How well do first-principles methods describe BaCu4S3 (Pnma)?

### Volume
| source | value | notes |
|---|---|---|
| r2SCAN | 18.26 Å³/atom | calculated |
| measured | 18.03 Å³/atom | diffraction |